Simulation summary

In the lab, unstrained ScP (Fm-3m) shows a volume of 18.74 Å³/atom (diffraction). CHGNet 0.3.0 (machine-learned potential) predicts that ScP (P-6m2) (+3% uniaxial strain along [11-20]) has a V/N of 20.1 A^3/atom. HSE06 gives Hf2Pt2Se5Te3 (Pm) a calculated E_g of 0.00 eV. r2SCAN gives SrCaMg4O6 (C2/m) (+1.5% biaxial strain parallel to (001)) a V/N of 12.1 A^3/atom. BEEF-vdW predicts that Hf4NiSb (P4/mcc) has an enthalpy of formation of -0.31 eV/atom.